Computed values

compound	space group	system	theory	volume [Å³ per atom]	experiment
BiF3Sc2	P4mm, #99	-	r²SCAN+rVV10	20.1	-
FeMn3Zr2	Ama2, #40	-	DFT (r2SCAN)	16.0	-
FeI	F-43m, #216	-	r²SCAN+U+rVV10	29.5	-
Ba3IrO5	P4bm, #100	-	r²SCAN+rVV10	17.9	-
CrH6V2	Immm, #71	-	DFT (r2SCAN)	6.5	-
N2TeZr2	P63/mmc, #194	-	r²SCAN+rVV10	16.6	-
InO4Os	Pnc2, #30	-	DFT (r2SCAN)	11.7	-
VO2 (vanadium dioxide)	Cmcm, #63	-	hybrid DFT (HSE06)	11.9	VO2 (P21/c): volume 9.79 Å³/atom (diffraction)
Cu3NiO6	P21/m, #11	-	r²SCAN+U	10.3	-
CuNi2CrO6	P-1	-	r²SCAN+U	10.6	-
C3Cu2S3	P-1, #2	-	DFT (r2SCAN)	14.7	-
BIrV2	Cmcm, #63	-	DFT (PBEsol)	11.3	-
Au2MoS6Sn	P-1, #2	-	r²SCAN+rVV10	21.4	-
Sr2YSnN3	P-4m2	-	DFT (r2SCAN)	19.0	-
CoRu2Y2	Cmce, #64	-	DFT (r2SCAN)	19.5	-
CrNbRuSe6	Cm, #8	-	r²SCAN+rVV10	20.9	-
Cu2NiS5W	P-3m1, #164	-	r²SCAN+rVV10	16.0	-
Cu3O5Sr2	Immm, #71	-	r²SCAN+U	12.4	-
AcFe2Ge2	I4/mmm	-	DFT (r2SCAN)	19.6	-
Mo2SiZr2	P4/nmm, #129	-	DFT (r2SCAN)	17.7	-
InN3NdV	P4/mmm, #123	-	DFT (r2SCAN)	14.2	-
B10Ir3Os7	P-6m2, #187	spin polarisation off	DFT (r2SCAN)	10.4	-
FePd6	C2/m	-	DFT (r2SCAN)	14.6	-
Ag2O3Sr2	Fdd2, #43	-	DFT (r2SCAN)	17.4	-